First-principles data

Compound	Symmetry	Case	Functional	Remark	Result	measured
CuAlTe₂	Pmc2₁, #26	-	HSE06	-	computed E_g^dir 1.74 eV	CuAlTe2 (I-42d): band gap = 2.06 eV
LaZr₄Ru₃Sn(001)	P4/nmm, #129	-	r²SCAN	-	surface energy per unit area 0.56 J/m^2	-
Zr₂NiSi₄SbTe	I4mm, #107	-	r²SCAN	-	E_f -0.62 eV per atom	-
CaRh₃Zn₂(213̄0)	P6/mmm, #191	-	PBEsol	-	workfunction 3.83 eV	-
Sc2Ti3N3	P63/mmc	-	r²SCAN	-	E_f -1.56 eV per atom	-
Cd(SH)Br(112̄1)	P6₃mc, #186	-	r²SCAN+rVV10	-	surface energy per unit area 0.32 J/m^2	-
LaInSbN	P3m1	-	HSE06	-	computed band gap 0.52 eV	-
HfBe₄C₃	R3̄m, #166	-	r²SCAN	-	computed band gap 0.00 eV	-
CsCuTiTe3	Cmcm	-	r²SCAN+rVV10	-	maximum on-site magnetic moment 0.22 Bohr magnetons; magnetization 0.00 T; unsigned degree of spin polarisation at E_F 0.00 %; energetic preference for ferromagnetism over the lowest-lying alternative ordering -4 meV per magnetic atom	-
Ba₂HfTaO₆(110)	Fm3̄m, #225	-	r²SCAN	-	workfunction 3.52 eV	-
K3Co5O10	C2221	-	r²SCAN+U+rVV10	-	bulk elastic modulus 110 GPa	-
CeTh₃O₈	Pmmm, #47	-	r²SCAN	-	V/N 14.3 Å3/atom	-
Ru₄Zn₂Si₃	P4/mmm, #123	-	r²SCAN	the magnetic order is undecided	maximum on-site magnetic moment 0.20 Bohr magnetons; magnetization 0.02 T; unsigned degree of spin polarisation at E_F 17 %; energetic preference for ferromagnetism over the lowest-lying alternative ordering 0.0 meV per magnetic atom	-
Ca₄Al₂Sb₂Se₃	C2/m, #12	-	r²SCAN	-	V/N 27.1 Å3/atom	-
ScCu₁₄Al	Pmm2, #25	-	r²SCAN	-	calculated density 8.18 g/cm3; formation energy with respect to competing phases 51 meV per atom; atomization energy per atom 3.95 eV per atom; Fermi-level density of states 0.40 per eV per atom	-
Mg₃TeSe₂	Cc, #9	-	r²SCAN+rVV10	-	V/N 28.3 Å3/atom	-
perovskite NdScO₃	-	-	r²SCAN, of the electrons alone, at long wavelengths	-	birefringence 0.056; index of refraction 2.128	NdScO3 (Pnma): refractive index = 2.15 (film, ellipsometry at 400 nm)
NaGaSe₂	I4/mcm, #140	-	r²SCAN	-	V/N 23.1 Å3/atom	-
Na₃CuNb₂Sb₂O₁₂(001)	P1̄, #2	-	r²SCAN	-	E_ads(H₂O) on a metal or metalloid ion -0.64 eV; E_ads(CO) on a metal or metalloid ion -0.21 eV; E_ads(CO) − E_ads(H₂O) on a metal or metalloid ion 0.43 eV	-
YZn₂(011)	Imma, #74	-	r²SCAN	-	surface energy per unit area 1.08 J/m^2	-
Ce₃PtZrO₉	Fmmm, #69	-	r²SCAN	-	calculated density 7.83 g/cm3; formation energy with respect to competing phases 74 meV per atom; atomization energy per atom 6.68 eV per atom	-
ZnHfTeO₆	P312, #149	-	DD-r²SCANH with spin-orbit coupling	-	bandgap difference (lowest direct − fundamental, DD-r2SCANH) 0.06 eV	-
Ba3Tb2O6	P42/mnm	-	r²SCAN, with faces that a learned potential relaxed and DFT didn't	-	energy of formation of a 5 nm nanocrystal based on surface slabs optimised with an ML potential instead of DFT -3.102 eV per atom	-
Mg₈Mo₁₆O₅₅Te(001)	P1, #1	-	r²SCAN	-	surface energy per unit area 0.21 J/m^2	-
Lu₂₇In₇ZrN₃₅H	P1, #1	-	r²SCAN	-	V/N 13.0 Å3/atom	-
YCoGe₂	Cmcm, #63	-	r²SCAN	-	bulk elastic modulus 115 GPa	-
TiNbAl₂(110)	Cmmm, #65	-	r²SCAN	-	surface energy per unit area 1.92 J/m^2	-
ordered Mg₀.₈Zn₀.₂S	P2₁, #4	start: r²SCAN	G0W0 from r²SCAN	-	lowest direct E_g^QP (G0W0 from r2SCAN) 5.19 eV; E_g,dir − E_g (G0W0 on r2SCAN) 0.00 eV	-
Ca₃GdAgPd₁₁O₁₆	Cm, #8	-	r²SCAN	-	V/N 12.2 Å3/atom	-
ordered In₀.₂₅Al₀.₇₅Sb	Pmn2₁, #31	-	HSE06	-	computed E_g^dir 1.41 eV; computed electronic band gap E_g with SOC included 1.18 eV	-
SrY9Ga2S8	P2/m	(010) surface	r²SCAN	on the Sr2Y3GaS4 side of (010), with the saddle 0.10 eV below the gas	NH₃ dissociation barrier starting from the gas-phase molecule at the r2SCAN level 0.00 eV	-
La₃YTe₆	R3, #146	-	HSE06	-	computed E_g^dir 2.34 eV; computed electronic band gap E_g with SOC included 1.92 eV	-